Relaxed structures from a DFT study of Mg on W's site in WS2 (P63/mmc)

They can include metastable forms and reference structures, such as a clean host or a free molecule. Learned potentials proposed many of the starting structures, and made any amorphous part.

A periodic cell (MgS36W17, charge -3, net moment 1 μB), relaxed in DD-RSH-CAM with forces of up to 0.10 eV/Å left:
54
Lattice="9.5115 0 0 4.7557 8.2372 0 0 0 12.4942" pbc="T T T"
S 4.755 0.911 1.549
S 1.656 0.865 1.561
S 7.856 0.876 1.562
S 3.165 3.661 1.584
S 6.355 3.664 1.584
S 9.504 3.754 1.56
S 4.762 6.423 1.589
S 7.947 6.42 1.556
S 11.087 6.414 1.55
W 3.214 1.812 3.119
W 6.283 1.815 3.118
Mg 9.517 1.837 3.122
W 4.756 4.578 3.119
W 7.926 4.637 3.118
W 11.098 4.624 3.118
W 6.395 7.289 3.12
W 9.511 7.322 3.119
W 12.635 7.279 3.12
S 6.356 3.663 4.649
S 1.66 0.863 4.678
S 4.756 0.91 4.688
S 7.856 0.873 4.677
S 3.165 3.661 4.653
S 9.504 3.752 4.678
S 4.762 6.421 4.652
S 7.947 6.419 4.682
S 11.088 6.412 4.687
S 3.17 1.83 7.815
S 6.342 1.827 7.814
S 9.511 1.832 7.815
S 4.756 4.578 7.816
S 7.926 4.575 7.816
S 11.095 4.576 7.815
S 6.339 7.322 7.817
S 9.512 7.324 7.817
S 12.68 7.325 7.813
W 1.589 0.919 9.367
W 4.76 0.921 9.369
W 7.93 0.919 9.368
W 3.174 3.664 9.368
W 6.344 3.661 9.368
W 9.515 3.666 9.369
W 4.757 6.412 9.369
W 7.929 6.41 9.368
W 11.102 6.41 9.368
S 3.169 1.829 10.923
S 6.343 1.827 10.924
S 9.512 1.83 10.921
S 4.757 4.576 10.921
S 7.925 4.575 10.919
S 11.096 4.576 10.921
S 6.34 7.324 10.921
S 9.513 7.322 10.921
S 12.681 7.325 10.922

A periodic cell (MgS36W17, charge -4), relaxed in DD-RSH-CAM with forces of up to 0.13 eV/Å left:
54
Lattice="9.5115 0 0 4.7557 8.2372 0 0 0 12.4942" pbc="T T T"
S 4.761 0.905 1.526
S 7.864 0.88 1.54
S 9.508 3.742 1.544
S 11.091 6.421 1.534
S 1.645 0.874 1.55
S 3.156 3.652 1.574
S 6.344 3.661 1.567
S 4.76 6.41 1.576
S 7.936 6.415 1.554
W 3.227 1.796 3.111
W 6.277 1.814 3.105
Mg 9.51 1.826 3.109
W 4.752 4.572 3.108
W 7.921 4.62 3.104
W 11.093 4.637 3.106
W 6.377 7.291 3.113
W 9.516 7.326 3.11
W 12.64 7.273 3.112
S 3.156 3.653 4.642
S 6.349 3.662 4.641
S 4.758 6.406 4.65
S 1.649 0.873 4.672
S 4.765 0.905 4.692
S 7.869 0.879 4.674
S 9.507 3.732 4.665
S 7.937 6.411 4.665
S 11.09 6.417 4.687
S 3.173 1.829 7.802
S 6.343 1.824 7.796
S 9.514 1.833 7.801
S 4.761 4.579 7.795
S 7.923 4.574 7.805
S 11.097 4.576 7.802
S 6.336 7.319 7.805
S 9.514 7.323 7.799
S 12.681 7.329 7.794
W 1.589 0.917 9.355
W 4.763 0.914 9.357
W 7.929 0.919 9.356
W 3.18 3.667 9.356
W 6.339 3.65 9.355
W 9.515 3.664 9.359
W 4.749 6.409 9.357
W 7.929 6.411 9.357
W 11.099 6.413 9.356
S 3.172 1.83 10.912
S 6.345 1.824 10.921
S 9.516 1.83 10.912
S 4.763 4.578 10.918
S 7.92 4.573 10.907
S 11.098 4.578 10.909
S 6.337 7.322 10.91
S 9.515 7.323 10.914
S 12.681 7.327 10.915

A periodic cell (MgS36W17, charge -2, net moment 2 μB), relaxed in DD-RSH-CAM with forces of up to 0.10 eV/Å left:
54
Lattice="9.5115 0 0 4.7557 8.2372 0 0 0 12.4942" pbc="T T T"
S 4.773 0.901 1.539
S 7.941 6.419 1.549
S 11.09 6.436 1.544
S 1.673 0.862 1.555
S 7.876 0.888 1.567
S 3.134 3.642 1.6
S 6.346 3.664 1.586
S 9.509 3.771 1.554
S 4.759 6.41 1.586
W 3.233 1.769 3.12
W 6.291 1.813 3.119
Mg 9.532 1.846 3.122
W 4.742 4.567 3.119
W 7.905 4.639 3.119
W 11.073 4.661 3.118
W 6.381 7.272 3.119
W 9.516 7.328 3.119
W 12.646 7.288 3.12
S 3.134 3.643 4.638
S 1.675 0.861 4.684
S 4.774 0.9 4.699
S 7.876 0.885 4.673
S 6.347 3.664 4.651
S 9.509 3.771 4.686
S 4.759 6.409 4.654
S 7.942 6.419 4.69
S 11.091 6.434 4.695
S 3.17 1.829 7.817
S 6.341 1.829 7.817
S 9.511 1.831 7.817
S 4.754 4.576 7.819
S 7.926 4.575 7.818
S 11.095 4.575 7.817
S 6.339 7.322 7.819
S 9.511 7.323 7.82
S 12.681 7.325 7.816
W 1.589 0.919 9.367
W 4.759 0.921 9.369
W 7.931 0.92 9.368
W 3.173 3.664 9.368
W 6.344 3.663 9.368
W 9.515 3.665 9.368
W 4.758 6.411 9.368
W 7.928 6.41 9.368
W 11.102 6.41 9.367
S 3.168 1.829 10.919
S 6.343 1.828 10.92
S 9.512 1.83 10.919
S 4.755 4.575 10.917
S 7.926 4.575 10.917
S 11.096 4.576 10.918
S 6.34 7.322 10.918
S 9.512 7.321 10.916
S 12.681 7.323 10.918

A periodic cell (MgS36W17, charge -1, net moment 3 μB), relaxed in DD-RSH-CAM:
54
Lattice="9.5115 0 0 4.7557 8.2372 0 0 0 12.4942" pbc="T T T"
S 1.657 0.867 1.55
S 9.506 3.757 1.548
S 4.765 0.905 1.551
S 7.874 0.885 1.554
S 3.152 3.652 1.589
S 6.352 3.659 1.586
S 4.758 6.418 1.586
S 7.941 6.419 1.553
S 11.09 6.425 1.552
W 3.212 1.789 3.12
W 6.298 1.801 3.12
Mg 9.52 1.84 3.121
W 4.748 4.571 3.119
W 7.931 4.631 3.119
W 11.081 4.635 3.119
W 6.388 7.299 3.12
W 9.515 7.326 3.119
W 12.636 7.299 3.119
S 1.659 0.866 4.691
S 4.765 0.904 4.688
S 7.873 0.884 4.686
S 3.152 3.652 4.651
S 6.353 3.659 4.653
S 9.506 3.757 4.691
S 4.758 6.417 4.653
S 7.941 6.418 4.686
S 11.091 6.424 4.687
S 3.17 1.83 7.816
S 6.341 1.829 7.816
S 9.511 1.83 7.815
S 4.755 4.576 7.816
S 7.926 4.575 7.816
S 11.096 4.575 7.816
S 6.34 7.322 7.817
S 9.511 7.322 7.818
S 12.682 7.323 7.816
W 1.589 0.92 9.368
W 4.76 0.921 9.368
W 7.931 0.92 9.367
W 3.174 3.665 9.368
W 6.345 3.664 9.367
W 9.515 3.665 9.367
W 4.759 6.411 9.368
W 7.929 6.41 9.367
W 11.102 6.41 9.367
S 3.169 1.83 10.92
S 6.342 1.83 10.92
S 9.511 1.83 10.92
S 4.755 4.575 10.919
S 7.926 4.575 10.918
S 11.096 4.576 10.919
S 6.34 7.322 10.919
S 9.511 7.321 10.917
S 12.681 7.322 10.919
